* Nb₂CrFe [P4/mmm]: r²SCAN V/N 14.7 Å3/atom
* SmRu4Sn6 [I-42m]: r²SCAN V/N 21.1 Å3/atom
* Na₄Tl₃AgO₈ [C2/m]: r²SCAN V/N 13.3 Å3/atom
* Cs₂P [P1̄]: r2SCAN+rVV10 V/N 53.6 Å3/atom
* C16H15ClN2OS [P-1]: r2SCAN+rVV10 V/N 10.2 Å3/atom
* BaRh₅Sb₂ [Immm]: r²SCAN V/N 19.4 Å3/atom
* LaMg₅Cu₂ [Immm]: r²SCAN V/N 21.8 Å3/atom
* CaMnCuGe2 [I-4m2]: r²SCAN V/N 18.2 Å3/atom
* NaAgCuF₅ [P1̄]: r2SCAN+U V/N 13.2 Å3/atom
* CsGdHgSe₃ [Cmcm]: r2SCAN+rVV10 V/N 31.2 Å3/atom [experimental value: volume 31.44 Å³/atom (153 K, diffraction)]
* ordered Hf₀.₂₅Zr₀.₇₅Zn₂ [P3m1]: r²SCAN V/N 16.5 Å3/atom
* Ga₂TiF₆ [C2/m]: r2SCAN+U+rVV10 V/N 15.1 Å3/atom